First-principles data

r2SCAN+D3 gives Pr3Ga3Ge2O10S3 (P-62c) a volume of 15 Å3/atom.
When Cd4As2Br3 (Pa-3) is measured, the volume is 27.95 Å³/atom (150 K, diffraction). r2SCAN0 gives Cd4As2Br3 (Pa-3) a volume of 29 Å3/atom.
Measurements on Ba2V2Te2O11 (P21/m) find a volume of 16.18 Å³/atom (293 K, diffraction). r2SCAN+rVV10 gives Ba2V2Te2O11 (P21/m) a volume of 16 Å3/atom.
When SrMg3SiN4 (I41/a) is measured, the volume is 12.40 Å³/atom (293 K, diffraction). revPBE+D3 gives SrMg3SiN4 (I41/a) a volume of 12 Å3/atom.